cubic RbBH4 in F-43m by B3LYP → calculated Eg (direct) 7.79 eV
orthorhombic SrPbO3 in Pnma, on the r2SCAN structure by HLE17 → calculated Eg (direct) 1.03 eV [observed: band gap 1.76 eV (optical)]
Cu2CoSnS4 (copper cobalt tin sulfide) in I-42m, r2SCAN-optimized structure by B3LYP → calculated Eg (direct) 1.90 eV
paramelaconite (Cu4O3) by B3LYP → calculated Eg (direct) 2.56 eV [observed: Cu4O3 (paramelaconite, I41/amd): smallest direct gap 1.37 eV (film, 300 K, UV-Vis-NIR transmission and reflectance)]